First-principles data

When hexagonal ScMoB4 in P6/mmm is calculated with DFT (r2SCAN), the cell volume per atom is 9 Å³/atom.

We ran DFT (r2SCAN) on CaAgP in P-62m and found that its cell volume per atom is 20 Å³/atom. When it is measured, the volume is 19.93 Å³/atom (diffraction).

We ran vdW-DF3-opt2 on CaGaCl3 in R-3 and found that its cell volume per atom is 29 Å³/atom.

We ran DFT (PBEsol) on Sc3Rh3SiP2 in P-62m and found that its cell volume per atom is 15 Å³/atom.

When Zr3Se4 in P63/m is calculated with DFT (r2SCAN), the cell volume per atom is 26 Å³/atom.

We ran r2SCAN+rVV10 on trigonal K5BaH2 in P-3m1 and found that its cell volume per atom is 48 Å³/atom.

When Sc3ZnC in Pm-3m is calculated with DFT (r2SCAN), the cell volume per atom is 18 Å³/atom.

We ran DFT (r2SCAN) on orthorhombic LaIrGe2 in Cmcm and found that its cell volume per atom is 21 Å³/atom.